Compound & Symmetry & System & Functional & Remark & V/N [Å³ per atom] & measured \\
\hline
cubic dititanium carbide & - & - & GFN1-xTB (tight binding) & - & 12.7 & - \\
Sc$_{2}$InN$_{3}$ & Immm, No. 71 & uniaxial strain ε = -3% along [010] & DFT (PBE) & - & 11.9 & - \\
SnGeSe$_{4}$ & I$\bar{4}$, No. 82 & - & DFT (PBE) & - & 32.0 & - \\
In2GaAsSb2 & Pmn21 & +2.4% uniaxial strain along [100] & DFT-LDA & - & 29.9 & - \\
WMoS$_{4}$ & P$\bar{6}$m2, No. 187 & -1% (0001) biaxial strain & PET-OMat-S+D3(BJ) (machine-learned potential) & - & 17.3 & - \\
LuGaO3 & P63/mmc & - & MACE-MPA-0+D3(BJ) (machine-learned potential) & - & 11.9 & - \\
ThPt$_{2}$Si$_{2}$ & I4/mmm, No. 139 & -1.2% (100) biaxial strain & r2SCAN meta-GGA & - & 17.7 & - \\
PbBi & P-6m2 & - & DFT (PBEsol) & - & 30.1 & - \\
Cu$_{6}$GaSn & Pmm2, No. 25 & -0.8% (001) biaxial strain & PET-OMAD-S (machine-learned potential) & - & 12.8 & - \\
Cu (copper) & Im$\bar{3}$m, No. 229 & - & PET-MAD-S 1.6 (machine-learned potential) & - & 11.5 & Cu (Fm-3m): volume 11.49 Å³/atom (180 K, diffraction) \\
NbP (niobium phosphide) & I4$_{1}$md, No. 109 & -0.8% (001) biaxial strain & PET-OMAD-S (machine-learned potential) & - & 15.5 & - \\
Ge$_{2}$STe & Cm, No. 8 & external pressure of 6 GPa & r2SCAN meta-GGA & - & 21.6 & - \\
Ca$_{2}$CdZnO$_{4}$ & P4/mmm, No. 123 & - & DFT (PBE) & - & 13.1 & - \\
B$_{2}$NSb & R3m, No. 160 & - & DFT (PBE) & - & 12.2 & - \\
YCl & R-3m & - & r2SCAN+D3(BJ) & - & 28.0 & - \\
Ti$_{4}$AlN$_{5}$ & R$\bar{3}$m, No. 166 & - & DFT (PBE) & - & 9.4 & - \\
HfTi$_{2}$SnO$_{8}$ & Imm2, No. 44 & - & SevenNet-0 (machine-learned potential) & - & 11.7 & - \\
YFeSi & P4/nmm, No. 129 & - & RPBE & - & 18.1 & - \\
BaSrZr$_{2}$O$_{6}$ & P4/mmm, No. 123 & - & r2SCAN meta-GGA & - & 14.6 & - \\
MoWO$_{5}$ & I4mm, No. 107 & external pressure of 20 GPa & PET-OMAD-S (machine-learned potential) & - & 13.1 & - \\
ScAlN$_{2}$ & P4/mmm, No. 123 & - & DFT (PBE) & - & 10.2 & - \\
Cs$_{2}$GeF$_{6}$ (cesium hexafluorogermanate) & Fm$\bar{3}$m, No. 225 & - & DFT (PBE) & - & 21.5 & volume 20.18 Å³/atom (diffraction) \\
TaW$_{2}$Mo$_{2}$ & C2/m, No. 12 & -0.8% (001) biaxial strain & DFT (PBEsol) & - & 15.8 & - \\
SbAsF$_{6}$ & Pm, No. 6 & - & PET-MAD-S 1.6+D3(BJ) (machine-learned potential) & doubtful: it relaxed to a cell whose proportions differ from the given one's by over 8% & 15.9 & - \\